Calculated properties

Q: What does rigid-ion Morse (force field) give for Mg₆ZnO₇ in R3̄m, No. 166 (-0.5% biaxial strain in the (11-20) plane)?
A: The energy relative to the unstrained cell is 0.517 meV/atom and the mean in-plane stress, positive in tension is -1.762 GPa.

Task: estimate the r2SCAN result for AgCuIn₂Se₄ in Ama2, No. 40 (remark: doubtful: it includes the strain energy of another functional's geometry).
Answer: energy relative to the I-4 order 43.91 meV/atom

Q: What does rigid-ion Morse (force field) give for ordered Ba₀.₅Ca₀.₅TiO₃ in Amm2, No. 38 (-1% biaxial strain in the (001) plane) (remark: doubtful)?
A: The volume is 11.9 Å³/atom.

Q: What does r2SCAN give for Ti₂Ru₃RhAl₂ in P4/mmm, No. 123?
A: The lattice constant a is 3.046 Å, the lattice constant c is 12.03 Å, the density is 8.267 g/cm³, the mean distance to the nearest neighbour is 2.586 Å, the shortest distance from Al to its first shell of neighbours is 2.573 Å and the longest distance from Al to its first shell of neighbours is 3.046 Å.

Task: estimate the PBEsol result for La₂Zn₁₇ in R3̄m, No. 166.
Answer: formation energy -0.27 eV/atom
As measured, it has a formation enthalpy of -473.2 kJ/mol (powder, 298 K, solution calorimetry in liquid tin).

Q: What does r2SCAN give for a 2D sheet of tungsten telluride (WTe₂)?
A: The electron affinity is 3.75 eV.

Task: estimate the PBEsol result for Zr2N2S in P63/mmc.
Answer: static dielectric constant 22.4

Q: What does PBE give for tetragonal perovskite barium titanium oxide (+0.5% uniaxial strain along [001])?
A: The energy relative to the unstrained cell is 0.020 meV/atom and the uniaxial stress, positive in tension is 0.278 GPa.

Task: estimate the PBE result for ordered Mg₀.₅Zn₀.₅I₂ in P2/m, No. 10.
Answer: calculated band gap 1.97 eV

Q: What does PBE+D3 give for Mg₃Zn₄O₇ in R3m, No. 160 (R3m order with 14% unlike pairs)?
A: The volume is 12.3 Å³/atom.

Q: What does PBEsol give for Ca₂NiWO₆ in Fm3̄m, No. 225?
A: The bulk modulus is 169 GPa.

Task: estimate the PBEsol result for monoclinic zirconium oxide (+2% uniaxial strain along [010], other dimensions held).
Answer: mean distance to the nearest neighbour 2.103 Å, shortest distance from O to its first shell of neighbours 2.071 Å and longest distance from O to its first shell of neighbours 2.292 Å